We ran r2SCAN on BSc4Se3 [Cmmm, #65] and found that its volume is 19.1 Å³ per atom.
We ran r2SCAN on N3TiY2 [Immm, #71] and found that its volume is 12.8 Å³ per atom.
We ran r²SCAN+rVV10 on KTiPSe5 [C2/m] and found that its volume is 27.5 Å³ per atom.
We ran rev-vdW-DF2 on AsCdSb [R3m, #160] and found that its volume is 25.4 Å³ per atom.
We ran r2SCAN on In2S4Sc [C2/m, #12] and found that its volume is 23.1 Å³ per atom.
We ran r²SCAN+U on monoclinic LiO3V [C2/c, #15] and found that its volume is 11.6 Å³ per atom.
We ran r2SCAN on La2BC [C2/m] and found that its volume is 24.2 Å³ per atom.
When AlN2Y [Pmc21, #26] is calculated with HSE06, the volume is 13.8 Å³ per atom.
When AlCu2InS4 [I-4, #82] is calculated with r2SCAN, the volume is 19.7 Å³ per atom.
When C5Ni2Th4 [Pmmm, #47] is calculated with r2SCAN, the volume is 15.9 Å³ per atom.
When GaNi3Sc4 [Im-3m, #229] is calculated with r2SCAN, the volume is 16.4 Å³ per atom.
When orthorhombic Bi2CaNb2O9 is calculated with r²SCAN+rVV10, the volume is 13.1 Å³ per atom.
We ran r2SCAN on CrVO4-type InPO4 [Cmcm] and found that its volume is 12.2 Å³ per atom. When InPO4 (Cmcm) is measured, the volume is 11.75 Å³/atom (diffraction).
We ran r²SCAN+rVV10 on AlGa2Te3 [C2/m, #12] and found that its volume is 30.9 Å³ per atom.
We ran r2SCAN on CeO3Rb2 [C2/m, #12] and found that its volume is 19.2 Å³ per atom.
When pyrochlore La2Hf2O7 [Fd-3m] is calculated with HSE06, the volume is 14.2 Å³ per atom.
We ran r²SCAN+D4 on anti-CdI2-type OTi2 and found that its volume is 12.0 Å³ per atom.
We ran r2SCAN on Cu2GaHf [P63/mmc, #194] and found that its volume is 14.8 Å³ per atom.
When Hg2Mg3Na [Pmma, #51] is calculated with r2SCAN, the volume is 21.7 Å³ per atom.
When CaMoO6Sr2 [I4/m, #87] is calculated with r²SCAN+rVV10, the volume is 13.6 Å³ per atom. Measurements on CaMoO6Sr2 (P21/c) find a volume of 13.79 Å³/atom (diffraction).
When Ca3CdO4 [Imm2, #44] is calculated with HSE06, the volume is 16.1 Å³ per atom.
When InIrO4 [P2/c, #13] is calculated with r2SCAN, the volume is 11.8 Å³ per atom.
We ran r2SCAN on Li2MgS4Sn [I-4, #82] and found that its volume is 22.3 Å³ per atom.
When CdSb2 [I4122, #98] is calculated with r²SCAN+rVV10, the volume is 31.4 Å³ per atom.
When Ag5Au4Mg [P-1, #2] is calculated with r2SCAN, the volume is 17.4 Å³ per atom.
We ran rev-vdW-DF2 on CuHf [P4/nmm, #129] and found that its volume is 16.7 Å³ per atom.
We ran r²SCAN+rVV10 on Sc5SiTe5 [C2/m] and found that its volume is 26.1 Å³ per atom.
When B20 GeRu [P213, #198] is calculated with r2SCAN, the volume is 14.3 Å³ per atom.
When GdS2 [P21/c] is calculated with r²SCAN+rVV10, the volume is 20.4 Å³ per atom.
We ran r2SCAN on sillenite-type Bi12GaO20 and found that its volume is 15.7 Å³ per atom.
We ran PBEsol on La4Sb5Th [I4/m, #87] and found that its volume is 33.0 Å³ per atom.
When Zr3N4 [Pnma] is calculated with HSE06, the volume is 12.3 Å³ per atom. In the lab, Zr3N4 (I-43d) shows a volume of 10.94 Å³/atom (diffraction).